rVV10 run on LuGeTe3 [P-31m, trigonal] finished: cell volume per atom = 33.4 A^3/atom
PBEsol+U run on BeZnCd2SeTe3 [Amm2, orthorhombic] finished: average electron effective mass = 0.11 m0
PBEsol run on ordered Ba0.5Ca0.5O [P4/mmm, tetragonal] (remark: without LO-TO splitting) finished: maximum zone-center phonon frequency (no LO-TO splitting) = 357 cm-1
QSGW run on ZrTi2Ni3Si3 [P3m1, trigonal], biaxial ε_∥ = +1.5%, (0001) plane finished: calculated minimum direct band gap = 1.369 eV
HSE06 run on Cu2Ga2Se3S [C2], at 3 GPa finished: cell volume per atom = 20.5 A^3/atom
LDA run on β-Ga2Se3 [Cc], +4.5% biaxial strain in the (010) plane, other dimensions held finished: strain energy E_s = 26.56 meV per atom, direction-averaged in-plane stress σ_ip (positive for tension) = 3.686 GPa
rVV10 run on Te4Sb3AsBr4 [Cm, monoclinic] finished: cell volume per atom = 33.4 A^3/atom
HSE06 run on MgLuYAl [F-43m, cubic] finished: E_f = -0.33 eV per atom
r2SCAN+D3(BJ) run on Mg2Al2S2Se3 [P-3m1], -4.5% uniaxial strain along [1-100] finished: calculated E_g = 1.48 eV
r²SCAN run on CaYAuAg [F-43m] finished: DOS near E_F (about ±0.2 eV) = 0.654 states/eV per atom, avg. Fermi velocity v_F = 6.077 10⁵ m/s, direction-averaged Drude plasma frequency = 5.631 eV, orientationally averaged ρλ figure of merit = 10.37 10⁻¹⁶ Ω m²
HSE06 run on NaCu2VSe4 [P-42m, tetragonal] finished: lowest q = 0 optical phonon frequency ν_opt (minus sign if imaginary) = 56.42 cm-1
HSE06 run on B3N2P [R32, rhombohedral] finished: calculated E_g = 2.67 eV
PBEsol run on ilmenite-type CaPbO3 [R-3, rhombohedral] finished: calculated minimum direct band gap = 1.814 eV
LAK run on InAgSe2 [P2/m] finished: calculated minimum direct band gap = 0.862 eV; vs expt.: InAgSe2 (I-42d): band gap 1.2 eV
LDA+U run on Cu2Al2S3O [Pm, monoclinic] (remark: doubtful: it includes the strain energy of another functional's geometry) finished: CuAlO2–CuAlS2 mixing energy (R-3m endmembers as reference) = 68.15 meV per atom
PBEsol run on GaAl2N2Sb [I-4m2, tetragonal] finished: E_f = -0.35 eV per atom
optPBE-vdW run on Sn3Ge8Pb [P3m1, trigonal] finished: lowest q = 0 optical phonon frequency ν_opt (minus sign if imaginary) = 16.20 cm-1
r²SCAN run on ScAlO3 [Pmn21, orthorhombic] finished: E_f = -3.29 eV per atom
PBEsol run on Sc4GaB3O12 [P-1] finished: E_f = -2.65 eV per atom
r²SCAN run on MgZn3S4 [P-43m], -1.5% biaxial strain in the (001) plane finished: calculated E_g = 2.97 eV; vs expt.: Zn0.75Mg0.25S (alloy, P63mc): band gap 3.95 eV (film, 300 K, optical transmission)
vdW-DF-cx run on Ag2GeSeTe [P21/m, monoclinic] (remark: doubtful: it includes the strain energy of another functional's geometry) finished: E_f = -0.01 eV per atom
HSE06 run on BaRaPd2O6 [P3m1, trigonal] finished: Debye temperature from elastic constants = 263.7 K
MACE-MPA-0 (machine-learned potential) run on ZnPdCuSn [I-4m2, tetragonal] (remark: without LO-TO splitting) finished: maximum zone-center phonon frequency (no LO-TO splitting) = 170 cm-1
HSE06 run on RuPdNi2Si2 [P4mm, tetragonal] finished: cell volume per atom = 12.1 A^3/atom
HSE06 run on ScPd2In2 [P-3m1, trigonal] finished: cell volume per atom = 20.0 A^3/atom
r²SCAN run on PdAu [R-3m] finished: in-plane ρ_0 × λ (⊥ c) = 8.271 10⁻¹⁶ Ω m², c-axis resistivity–mean free path product = 13.99 10⁻¹⁶ Ω m²
PET-OMat-S (machine-learned potential) run on ZrPdAl2 [Cmcm, orthorhombic] finished: incompressibility = 124 GPa
LDA run on Zr2PdCu3Al2 [P3m1] finished: DOS near E_F (about ±0.2 eV) = 0.419 states/eV per atom
WC run on MoN2 [P63/mmc, hexagonal], at 20 GPa finished: calculated minimum direct band gap = 1.388 eV
EAM (force field) run on MoPt2-type WPt2, biaxial ε_∥ = +2%, (001) plane finished: cell volume per atom = 16.4 A^3/atom
PBEsol run on LuAg2GaS4 [I-4, tetragonal] finished: hole effective mass m_h* harmonically averaged over directions = 1.976 m0, isotropic shear modulus μ (Hill approximation) = 12.56 GPa, Young's modulus (Voigt–Reuss–Hill average) = 35.43 GPa, c11 = 74.01 GPa, c12 = 59.17 GPa
r²SCAN run on CaZnRuSi2 [I-4m2] finished: DOS near E_F (about ±0.2 eV) = 0.477 states/eV per atom